{"compound": "VC2", "space_group": "P6/mmm, hexagonal", "system": "at the lattice parameters of VB2", "method": "GGA-PBE", "remark": "without LO-TO splitting", "highest zone-center phonon frequency [cm⁻¹]": 385}
{"compound": "InSc2AlN4", "space_group": "P3m1, trigonal", "method": "GGA-PBE", "remark": "without LO-TO splitting", "highest zone-center phonon frequency [cm⁻¹]": 711}
{"compound": "In2GaAlSb4", "space_group": "P-4m2, tetragonal", "method": "SevenNet-l3i5 (machine-learned potential)", "remark": "without LO-TO splitting", "highest zone-center phonon frequency [cm⁻¹]": 270}
{"compound": "TiW", "space_group": "Cmmm, orthorhombic", "method": "PET-OMat-S (machine-learned potential)", "remark": "without LO-TO splitting", "highest zone-center phonon frequency [cm⁻¹]": 211}
{"compound": "tungstic oxide", "space_group": "Pm-3m, cubic", "system": "uniaxially strained by -1.5% along [111]", "method": "GGA-PBE", "remark": "without LO-TO splitting", "highest zone-center phonon frequency [cm⁻¹]": 569}
{"compound": "ordered Ga0.5Al1.5O3", "space_group": "R3, rhombohedral", "system": "(0001) in-plane biaxial strain of +1.5%", "method": "MACE-MPA-0 (machine-learned potential)", "remark": "without LO-TO splitting", "highest zone-center phonon frequency [cm⁻¹]": 687}
{"compound": "boron nitride", "system": "2D slab", "method": "GGA-PBEsol", "remark": "without LO-TO splitting", "highest zone-center phonon frequency [cm⁻¹]": 1367}
{"compound": "ferroelectric LN", "system": "+2.4% strain along [11-20], no Poisson relaxation", "method": "GGA-PBE", "remark": "without LO-TO splitting", "highest zone-center phonon frequency [cm⁻¹]": 852, "observed": "unstrained LiNbO3 (R-3): highest zone-centre phonon 738 cm⁻¹ (powder, Raman scattering)"}
{"compound": "lonsdaleite germanium", "system": "uniaxially strained by -1% along [11-20]", "method": "GGA-PBEsol", "remark": "without LO-TO splitting", "highest zone-center phonon frequency [cm⁻¹]": 293, "observed": "unstrained Ge (4-layer polytype, P63/mmc): highest zone-centre phonon 299 cm⁻¹ (powder, Raman)"}
{"compound": "ordered Sn0.5Ge0.5O2", "space_group": "Cmmm, orthorhombic", "method": "GGA-PBE", "remark": "without LO-TO splitting", "highest zone-center phonon frequency [cm⁻¹]": 744}
{"compound": "2H-molybdenum(IV) telluride", "method": "r2SCAN+rVV10", "remark": "without LO-TO splitting", "highest zone-center phonon frequency [cm⁻¹]": 293, "observed": "highest zone-centre phonon 290 cm⁻¹ (micro-Raman)"}
{"compound": "TiTaSi2", "space_group": "Pmmm, orthorhombic", "system": "at the lattice parameters of TiVSi2", "method": "DFT-LDA", "remark": "without LO-TO splitting", "highest zone-center phonon frequency [cm⁻¹]": 444}
{"compound": "NbNiCu2", "space_group": "F-43m, cubic", "method": "PET-OMat-S (machine-learned potential)", "remark": "without LO-TO splitting", "highest zone-center phonon frequency [cm⁻¹]": 233}
{"compound": "lead zirconium oxide", "space_group": "P4mm, tetragonal", "system": "(001) in-plane biaxial strain of -1.5%", "method": "PET-MAD-S 1.6 (machine-learned potential)", "remark": "without LO-TO splitting", "highest zone-center phonon frequency [cm⁻¹]": 571}
{"compound": "ordered Si0.5Ge0.5", "space_group": "Pmma, orthorhombic", "system": "(010) in-plane biaxial strain of -1%", "method": "Tersoff (force field)", "remark": "without LO-TO splitting", "highest zone-center phonon frequency [cm⁻¹]": 527, "observed": "Si0.5Ge0.5 (diamond-type random alloy, Fd-3m): highest zone-centre phonon 490 cm⁻¹ (film, 300 K, Raman scattering)"}
{"compound": "MnCoTe2", "space_group": "P-3m1, trigonal", "method": "RPBE", "remark": "without LO-TO splitting", "highest zone-center phonon frequency [cm⁻¹]": 158}
{"compound": "aluminium niobate", "space_group": "P-4m2, tetragonal", "method": "SevenNet-0 (machine-learned potential)", "remark": "without LO-TO splitting", "highest zone-center phonon frequency [cm⁻¹]": 701}
{"compound": "ordered In0.5Ga0.5P", "space_group": "P3m1, trigonal", "system": "under biaxial strain of +1.6% in the (0001) plane, other dimensions fixed", "method": "GGA-PBEsol", "remark": "without LO-TO splitting", "highest zone-center phonon frequency [cm⁻¹]": 341, "observed": "unstrained In0.5Ga0.5P (alloy, F-43m): highest zone-centre phonon 372 cm⁻¹ (infrared transmission)"}
{"compound": "CaLaAl8", "space_group": "Cmmm, orthorhombic", "method": "PET-OMat-S (machine-learned potential)", "remark": "without LO-TO splitting", "highest zone-center phonon frequency [cm⁻¹]": 380}
{"compound": "gallium monosulfide", "space_group": "R-3m, rhombohedral", "system": "-3% strain along [1-100], no Poisson relaxation", "method": "PBE+D3(BJ)", "remark": "without LO-TO splitting", "highest zone-center phonon frequency [cm⁻¹]": 379, "observed": "GaS (3R rhombohedral R-3m): highest zone-centre phonon 362 cm⁻¹ (film, Raman)"}
{"compound": "silver monoxide", "space_group": "P42/mmc, tetragonal", "system": "(001) in-plane biaxial strain of -0.75%", "method": "GGA-PBEsol", "remark": "without LO-TO splitting", "highest zone-center phonon frequency [cm⁻¹]": 480}
{"compound": "Gd2MnFeSi2", "space_group": "P-4m2, tetragonal", "method": "SevenNet-l3i5 (machine-learned potential)", "remark": "without LO-TO splitting", "highest zone-center phonon frequency [cm⁻¹]": 364}
{"compound": "WCu", "space_group": "P4/nmm, tetragonal", "method": "PET-OMat-S (machine-learned potential)", "remark": "without LO-TO splitting", "highest zone-center phonon frequency [cm⁻¹]": 224}
{"compound": "ordered Ga0.25Al0.75As", "space_group": "Cm, monoclinic", "method": "GGA-PBEsol", "remark": "without LO-TO splitting", "highest zone-center phonon frequency [cm⁻¹]": 359}
{"compound": "In4P2AsSb", "space_group": "P-4m2, tetragonal", "system": "pressurized to 8 GPa", "method": "r²SCAN", "remark": "without LO-TO splitting", "highest zone-center phonon frequency [cm⁻¹]": 347}
{"compound": "Fe2PtCo", "space_group": "I4/mmm", "method": "EAM (force field)", "remark": "without LO-TO splitting", "highest zone-center phonon frequency [cm⁻¹]": 268}
{"compound": "SrGaGeH", "space_group": "P3m1, trigonal", "system": "(10-10) in-plane biaxial strain of -1%", "method": "PET-OMat-S+D3(BJ) (machine-learned potential)", "remark": "without LO-TO splitting", "highest zone-center phonon frequency [cm⁻¹]": 1169}
{"compound": "TiVSi2", "space_group": "R-3m, rhombohedral", "method": "PET-MAD-S 1.6 (machine-learned potential)", "remark": "without LO-TO splitting", "highest zone-center phonon frequency [cm⁻¹]": 422}
{"compound": "rubidium tin tribromide", "space_group": "Pm-3m, cubic", "system": "under biaxial strain of +1% in the (111) plane, other dimensions fixed", "method": "PET-MAD-S 1.6+D3(BJ) (machine-learned potential)", "remark": "without LO-TO splitting", "highest zone-center phonon frequency [cm⁻¹]": 57}
{"compound": "CsCl-type AlRu", "method": "RPBE", "remark": "without LO-TO splitting", "highest zone-center phonon frequency [cm⁻¹]": 302}
{"compound": "Cd4Se3Te", "space_group": "P3m1", "system": "+3% uniaxial strain along [0001]", "method": "bond-order (force field)", "remark": "without LO-TO splitting", "highest zone-center phonon frequency [cm⁻¹]": 217}
{"compound": "niobia", "space_group": "Pmmn, orthorhombic", "method": "r2SCAN+rVV10", "remark": "without LO-TO splitting", "highest zone-center phonon frequency [cm⁻¹]": 984, "observed": "Nb2O5 (H, P2/m): highest zone-centre phonon 995 cm⁻¹ (298 K)"}